First-principles data

BaMg3TiN4 in Cm, electrons
functional: r²SCAN + spin-orbit coupling
Seebeck coefficient S at T = 900 K and doping concentration 1e+18 cm⁻³: -788 μV/K
Seebeck coefficient S at T = 900 K and doping concentration 1e+19 cm⁻³: -589 μV/K
Seebeck coefficient S at T = 900 K and doping concentration 1e+20 cm⁻³: -391 μV/K
Seebeck coefficient S at T = 900 K and doping concentration 1e+21 cm⁻³: -197 μV/K

Zn5SeS4 in I-4m2
functional: r²SCAN
remark: signs depend on the cell's orientation
ionic Pockels tensor component r$_{13}$^ion: 0.42 pm/V
ionic Pockels tensor component r$_{51}$^ion: 0.41 pm/V

gamma-Nb$_{4}$N$_{3}$ in I4/mmm
functional: r²SCAN
superconducting gap parameter Δ: 1.7 meV
superconducting gap spread: 120 %
London magnetic penetration depth: 49 nm
coherence length ξ: 41 nm
phonon-enhanced Sommerfeld coefficient: 11 mJ/(K² mol of formula units)
spin-summed density of states at the Fermi energy: 0.35 per eV per atom

ordered Mg$_{0.5}$Cd$_{0.5}$Se in Pmc2$_{1}$
functional: r²SCAN+rVV10
minimum magnesium–selenium bond distance d$_{min}$: 2.56 angstrom
minimum cadmium–selenium bond distance d$_{min}$: 2.64 angstrom

Bi$_{3}$AsSe$_{3}$ in P2$_{1}$/m
functional: r²SCAN + spin-orbit coupling
remark: The undoped crystal's own electrons and holes change the coefficient by 10 μV/K or more up to 10¹⁹ per cm³ at 300 K, up to 10²⁰ at 600 K and up to 10²⁰ at 900 K, and the second set's often at heavier doping and lower temperature too. Those values, of which some even have their sign reversed, hang on the gap, and on giving electrons and holes the same relaxation time. r2SCAN usually makes a gap too narrow. HSE06 gives these bands a gap of 0.04 eV
σ/τ (undoped, 300 K): 0.90 ×10¹⁸ per Ω m s
σ/τ (undoped, 600 K): 3.9 ×10¹⁸ per Ω m s
σ/τ (undoped, 900 K): 8.7 ×10¹⁸ per Ω m s

YCuS$_{2}$ in P2$_{1}$2$_{1}$2$_{1}$, at 300 K
functional: r²SCAN
phonon frequency below which 50% of the heat is carried for a grain size of 100 nm: 47 cm⁻¹
phonon frequency below which 90% of the heat is carried for a grain size of 100 nm: 146 cm⁻¹

CoGa$_{4}$Al in I4/mcm
functional: r²SCAN
Eliashberg coupling constant λ: 0.67
Σλ_ν/λ for the three lowest phonon branches (ν = 1–3): 23 %
T$_{c}$: 3.3 K
superconducting critical temperature T$_{c}$ (anisotropic calculation): 3.7 K
critical temperature T$_{c}$ estimated with McMillan's equation: 3.7 K
Allen–Dynes T$_{c}$: 3.8 K

YAgSn in P6$_{3}$mc
functional: r²SCAN
bulk resistivity at room temperature: 32.0 μΩ-cm

Pr$_{3}$Al$_{4}$Si$_{6}$ in P$\bar{3}$m1
functional: r²SCAN
vibrational free energy F$_{vib}$ at T = 50 K: 43 meV atom⁻¹
vibrational free energy F$_{vib}$ at T = 100 K: 40 meV atom⁻¹
vibrational free energy F$_{vib}$ at T = 200 K: 26 meV atom⁻¹
vibrational free energy F$_{vib}$ at T = 298 K: 3 meV atom⁻¹
vibrational free energy F$_{vib}$ at T = 600 K: -110 meV atom⁻¹
vibrational free energy F$_{vib}$ at T = 1000 K: -317 meV atom⁻¹

SrAsS$_{3}$ in P2$_{1}$/c
functional: r²SCAN and r²SCAN+rVV10
high-frequency dielectric constant: 5.15
ionic part of the relative permittivity: 3.97
index of refraction (n): 2.27
double refraction: 0.051
optical reflectivity at photon energies below E$_{g}$: 0.151
clamped-ion polarisability: 17.3 Å³ per formula unit

Ni$_{2}$Ga$_{3}$ in P$\bar{3}$m1
functional: r²SCAN
plasma energy ħω_p: 5.5 eV
rms electron speed at E$_{F}$: 0.77 ×10⁶ m/s
spin-summed density of states at the Fermi energy: 0.27 per eV per atom
Eliashberg coupling constant λ: 0.18
electron–phonon transport coupling constant λ$_{tr}$: 0.19
λ$_{tr}$-weighted median phonon energy: 20 meV

CaV$_{2}$O$_{6}$ in C2/m
functional: r²SCAN
max. phonon frequency: 1050 cm⁻¹
highest longitudinal-optic mode frequency at the Brillouin zone centre: 1049 cm⁻¹
⟨ω$_{ph}$⟩: 401 cm⁻¹
Debye temperature Θ$_{D}$ based on the mean phonon frequency ⟨ω⟩: 769 K
largest frequency gap in the phonon band structure: 59 cm⁻¹
zero-point energy (ZPE): 74.5 meV atom⁻¹

Ge$_{2}$ON$_{2}$ in Cmc2$_{1}$, at 300 K
functional: r²SCAN
third-order force as a percentage of the second-order force for classical thermal displacements: 13
four-phonon percentage of the total scattering rate of heat-carrying phonons: 7
Wigner coherence term as a percentage of total κ$_{L}$: 0.00

LiEuO$_{2}$ in Pnma
functional: r²SCAN
remark: may be too low, without LO-TO splitting
max. phonon frequency: 617 cm⁻¹

Bi$_{2}$Al$_{4}$O$_{9}$ in Pbam
functional: r²SCAN
pressure dependence ∂ν$_{i}$/∂P of the highest-frequency vibration: 5.3 cm-1/GPa
Grüneisen parameter γ$_{i}$ of the highest-wavenumber mode: 0.69
minimum phonon Gruneisen parameter with a low-frequency cutoff of 50 cm-1: -0.9
bulk modulus: 122 GPa
measured: bulk modulus = 122 GPa (synchrotron powder XRD in diamond anvil cell)

SrPd in Cmcm, electron carriers
functional: r²SCAN + spin-orbit coupling
remark: The undoped crystal's own electrons and holes change the coefficient by 10 μV/K or more up to 10²⁰ per cm³ at 300 K, up to 10²¹ at 600 K and up to 10²¹ at 900 K, and the second set's often at heavier doping and lower temperature too. Those values hang on the overlap, and on giving electrons and holes the same relaxation time
Seebeck coefficient S at T = 900 K and doping concentration 1e+18 cm⁻³: -19 μV/K
Seebeck coefficient S at T = 900 K and doping concentration 1e+19 cm⁻³: -19 μV/K
Seebeck coefficient S at T = 900 K and doping concentration 1e+20 cm⁻³: -24 μV/K
Seebeck coefficient S at T = 900 K and doping concentration 1e+21 cm⁻³: -51 μV/K